DFT results

Cd2Cl6Mg (P-31m), 2D sheet, 1 layer thick by revPBE+D3(BJ) => CBM effective mass 1.56 m_0
Ge2Si(001) surface (C2/c), d_slab = 12.9 Å, hydrogen termination by HSE06@PBE => ionization potential 4.80 eV
MoN (P63/mmc) by DFT-PBEsol => electronic density of states near the Fermi level (within about 0.4 eV) 0.404 states/eV per atom
2H-S2Ta (P63/mmc) by DFT (LDA) => electronic density of states near the Fermi level (within about 0.2 eV) 0.763 states/eV per atom
ordered LiTa0.5Nb0.5O3 (R3), Hf_{Ta}, substituted fraction x = 1/4 by DFT-PBEsol => total magnetization of the cell 1 μB, maximum local spin moment 0.102 μB
ordered Sn1.5Ge1.5N4 (Pm) by DFT-PBEsol => atomic volume 14.4 Å3/atom
Ge2InS5Sb (P3m1) by DFT (LDA) (remark: doubtful: it includes the strain energy of another functional's geometry) => E_f -0.45 eV atom⁻¹
GeSb2Te4 (R3m), 2D sheet, 1 layer thick by rev-vdW-DF2 (remark: doubtful) => ionization potential 5.30 eV
AuBr (P42/ncm), sheet, 2 layers by DFT (LDA) => ionization potential 5.49 eV
4H-Ag(0001) surface, slab thickness = 16.4 Å by DFT (LDA) => calculated E_gap 0.00 eV [observed: bulk Ag (phase not stated): band gap 0 eV (a metal, no gap)]
rhombohedral NiSe(11-20) surface, slab thickness = 19.7 Å by DFT-PBEsol => γ_surf 0.71 J/m^2
Ti4C3N (R-3m), neutral C-on-N antisite, 32-atom cell, from the pure elements by PET-MAD-S 1.6 (machine-learned potential) => defect formation energy 2.04 eV
SnBiSbTe4 (P21/m), sheet, 1 layer by rev-vdW-DF2 => ionization potential 5.17 eV
ZnCdSc4O8 (R3m) by DFT-PBE (remark: doubtful: it includes the strain energy of another functional's geometry) => E_f -2.77 eV atom⁻¹
AlO6Pb2Ta (P4/mmm) by DFT-PBEsol => atomic volume 12.2 Å3/atom
As2Ga3P(10-10) surface (P63mc), slab thickness = 6.8 Å by DFT-PBEsol => γ_surf 0.62 J/m^2
Cr2MoSi (Ama2) by MACE-MPA-0 (machine-learned potential) => Hill shear modulus 118.7 GPa, isotropic Young's modulus in the Voigt–Reuss–Hill (VRH) scheme 305.8 GPa, maximum phonon frequency at Γ (simulation cell) 309.9 cm-1, Cr3Si–Mo3Si mixing energy (Pm-3n endmembers as reference) 74.55 meV/atom, Poisson's ratio (Voigt–Reuss–Hill average) 0.288, longitudinal wave speed cL in a polycrystal 7.288 km s⁻¹
CdO3Sn (C2/m), Zn_{Cd}, substituted fraction x = 1/6 by DFT-PBEsol => lattice parameter along the a axis 11.85 Å, b lattice parameter 3.246 Å, lattice constant c 7.377 Å, avg. dopant–NN distance (4 neighbors) 1.990 Å, relative variation of the volume per atom -1.263 %
4H-S2Sn, 2D sheet, layer count 2 by WC => calculated E_gap 1.36 eV [observed: bulk S2Sn (4-layer polytype, P63mc): band gap 2.22 eV (optical absorption)]
ordered Mg0.875Zn0.125S (Cmmm), neutral V_{Mg} (site 2 of 4), 32-atom simulation cell by r2SCAN+rVV10 (remark: doubtful: the moment doesn't fit the electron count, so bands are partly filled on this k-mesh) => total magnetization of the cell 1.574 μB, maximum local spin moment 0.146 μB
MoNi2Pt2Ti(010) surface (Cm), slab thickness = 8.2 Å by DFT-r2SCAN => E_vac − EF 4.38 eV
Na4Se5S (Cm) by PET-OMat-S+D3(BJ) (machine-learned potential) => E_f -0.69 eV atom⁻¹
orthorhombic GeSe by DFT-r2SCAN (remark: doubtful: it includes the strain energy of another functional's geometry) => E_f -0.19 eV atom⁻¹ [observed: formation enthalpy -0.261 eV/atom (298.15 K, fluorine combustion calorimetry)]
Co5Ir3 (Fmm2), Au_{Ir} (site 1 of 2), biaxial ε∥ = -3.6% in (100) ∥ {11-20}_hex of the parent lattice, 16.7% Au-doped by DFT-PBEsol => electronic density of states near the Fermi level (within about 0.4 eV) 1.208 states/eV per atom, spin polarization P close to the Fermi level -13.27 %, maximum local spin moment 1.625 μB